Simulation summary

With PBEsol, we obtain for AlGa₂NP₂ [I-4m2] a hole effective mass (harmonic mean over directions) of 0.258 m_e, a G_Hill of 56.27 GPa, a Hill-averaged Young's modulus of 143.3 GPa, an elastic tensor component C11 of 195.2 GPa and an elastic tensor component C12 of 42.66 GPa.
Calculations on GaRuSr₂ [R3m] with vdW-DF-cx yield a density of states within about 0.2 eV of the Fermi energy of 0.812 states/eV per atom.
With OFR2, we obtain for CaIrP [P-6m2] a density of states within about 0.2 eV of the Fermi energy of 0.653 states/eV per atom and a mean Fermi velocity ⟨vF⟩ of 5.131 10⁵ m/s.
Calculations on Ag2InScSe3S [P1] with r2SCAN-L (remark: doubtful: it includes the strain energy of another functional's geometry) yield a formation enthalpy of -0.81 eV/atom.
Calculations on GaSnAgF₆ [P3] (+3% biaxial strain in the (0001) plane) with RS-DDH yield a computed band gap of 6.41 eV.
With PBEsol, we obtain for PdCoZr₄ [P4/mmm] (on the lattice of Ti4CoPd) (remark: without LO-TO splitting) a highest Γ-point phonon frequency of 292 cm-1.
Calculations on CdRh2Zn [Fm-3m] with HISS yield a volume of 14.8 Å^3/atom.
Calculations on SnKSb [R3m] with mBEEF yield a hole effective mass (harmonic mean over directions) of 0.366 m_e.
Calculations on AlZn₂Pt₃ [Cmmm] with vdW-DF-C09 yield a volume of 14.2 Å^3/atom.
Calculations on CdNbI₄ [C2/m] with r2SCAN+D3(BJ) (remark: doubtful: the cells may be in different spin or electronic states, so their differences needn't come from the stated change) yield a ρ_calc of 5.852 g cm⁻³, a mean distance to the closest neighbouring atom of 2.859 Å and an average distance from the Nb site to its 6 nearest neighbors of 2.846 Å.
With HSE06, we obtain for SnSb₄Te₇ [P-3m1] a computed minimum direct band gap of 0.405 eV.
Calculations on Ca2LuS3 [P-3m1] with r2SCAN yield a frequency of the lowest Γ-point optical mode (negative values denote imaginary frequencies) of 104.0 cm-1.
With MACE-MPA-0 (machine-learned potential), we obtain for Co₃Si [Fm-3m] (remark: without LO-TO splitting) a highest Γ-point phonon frequency of 279 cm-1.
Calculations on IrV₇ [I4/mmm] with LDA (remark: doubtful: it includes the strain energy of another functional's geometry) yield a formation enthalpy of -0.27 eV/atom.
Calculations on α-quartz silicon dioxide with r2SCAN yield a volume of 12.6 Å^3/atom. When it is measured, the volume is 12.55 Å³/atom (diffraction).
With vdW-DF-cx, we obtain for HfZrPtTe6 [Cm] (remark: doubtful: it includes the strain energy of another functional's geometry) a formation enthalpy of -0.63 eV/atom.